Calculated properties

Fe3B (I-42m), -3.6% biaxial strain in the (100) plane | MVS | DOS within ~0.4 eV of EF: 0.526 states/eV per atom | spin polarization around the Fermi energy: -34.07 % | maximum site-projected spin moment: 2.485 μ_B
trigonal Si₃C₂Sn (P3m1, no. 156), +1.5% (0001) biaxial strain | r2SCAN+D3(BJ)-ATM+SOC | DOS within ~0.4 eV of EF: 0.096 states/eV per atom | strain energy: 6.248 meV/atom | average in-plane stress (tensile positive): 4.233 GPa
Hf3ZrC2 (C2/m) | PBEsol | DOS within ~0.4 eV of EF: 0.531 states/eV per atom | ΔE vs. R3̄m order: 0.284 meV/atom
trigonal Sr₃TiAl₂O₉ (P3̄m1, no. 164) | optB88-vdW | DOS within ~0.4 eV of EF: 0.554 states/eV per atom
monoclinic HfTaNb₂S₈ (C2/m, no. 12), +2% (100) biaxial strain | HSE06+D3(BJ) | DOS within ~0.4 eV of EF: 0.310 states/eV per atom
monoclinic BaAg₂IrF₈ (P2/m, no. 10) | r2SCAN | DOS within ~0.4 eV of EF: 0.404 states/eV per atom | spin polarization around the Fermi energy: -52.63 % | maximum site-projected spin moment: 0.599 μ_B
Pt2SiSn (Fdd2), on the lattice of Pt2GeSn | r2SCAN | DOS within ~0.4 eV of EF: 0.375 states/eV per atom
NpSi2 (C2/c) | r2SCAN (remark: doubtful: the cell isn't fully relaxed) | DOS within ~0.4 eV of EF: 0.694 states/eV per atom | maximum site-projected spin moment: 3.731 μ_B
Ca3W2N6 (I4/mmm) | vdW-DF-cx | DOS within ~0.4 eV of EF: 0.099 states/eV per atom
trigonal CrV₂MoN₄ (P3m1, no. 156), P3m1-ordered, unlike-pair fraction 9% | r2SCAN | DOS within ~0.4 eV of EF: 0.467 states/eV per atom
defect pyrochlore PbSnO₃, P = 6 GPa | AM05+SOC | DOS within ~0.4 eV of EF: 0.576 states/eV per atom
trigonal Pt₃ZrTeSe₇ (P3m1, no. 156), P = 1.5 GPa | GFN1-xTB (tight binding) (remark: doubtful: it relaxed to a cell whose proportions differ from the given one's by over 8%) | DOS within ~0.4 eV of EF: 0.691 states/eV per atom
orthorhombic TaIrP (Pnma, no. 62) | BLYP | DOS within ~0.4 eV of EF: 0.649 states/eV per atom
NbMo15 (Pm-3m) | PBEsol | DOS within ~0.4 eV of EF: 0.594 states/eV per atom | shear modulus (VRH average): 121.7 GPa | Hill-averaged Young's modulus: 318.3 GPa | elastic stiffness constant C11: 476.3 GPa | elastic stiffness constant C12: 176.2 GPa | elastic stiffness constant C44: 105.7 GPa
trigonal MoVTe₄ (P3̄m1, no. 164), ε_biax = +2% in the (0001) plane, all other strains zero | r2SCAN+rVV10 | DOS within ~0.4 eV of EF: 0.232 states/eV per atom | spin polarization around the Fermi energy: 40.32 % | maximum site-projected spin moment: 1.284 μ_B | strain energy: 8.941 meV/atom | average in-plane stress (tensile positive): 2.621 GPa
cubic quadruple perovskite LaMn₇O₁₂ | N12 | DOS within ~0.4 eV of EF: 0.603 states/eV per atom | spin polarization around the Fermi energy: -39.75 % | maximum site-projected spin moment: 3.641 μ_B; vs observed: LaMn7O12 (C2/m): ordered moment 3.86 μB (for Mn, the largest, on the A-site manganese, at 1.5 K, by neutron diffraction, on a powder)
orthorhombic IrRh₃Al₁₂ (Imm2, no. 44), shear strain of +1.8% between the [100] and [001] directions | SCAN | DOS within ~0.4 eV of EF: 0.215 states/eV per atom
tetragonal Sr₄In₃AuN₄ (I4mm, no. 107), +1.5% (001) biaxial strain | PBEsol | DOS within ~0.4 eV of EF: 0.398 states/eV per atom | strain energy: 3.319 meV/atom | average in-plane stress (tensile positive): 1.856 GPa
ZrTaMo2S8 (Pmm2), +1% biaxial strain in the (010) plane | HSE06 | DOS within ~0.4 eV of EF: 0.262 states/eV per atom
hexagonal ScAuAl (P6̄2c, no. 190), ε_biax = +1.6% in the (101̄0) plane, all other strains zero | PBEsol | DOS within ~0.4 eV of EF: 0.485 states/eV per atom | average in-plane stress (tensile positive): 3.820 GPa
C12H16Cl2AuN4O2 (P-1) | rVV10 (remark: doubtful: a missing or small moment may come from starting with too little spin, or none) | DOS within ~0.4 eV of EF: 0.074 states/eV per atom
ScIn2SiS2 (C2/c), at 1 GPa | SOGGA11 | DOS within ~0.4 eV of EF: 0.338 states/eV per atom
orthorhombic SrCa₂Cr₃Ni₃P₆ (F222, no. 22), P = 6 GPa | LDA | DOS within ~0.4 eV of EF: 0.608 states/eV per atom
Ba4Co4SiGe3 (I4mm), +0.5% biaxial strain in the (001) plane | r2SCAN | DOS within ~0.4 eV of EF: 0.700 states/eV per atom | strain energy: 0.413 meV/atom | average in-plane stress (tensile positive): 0.459 GPa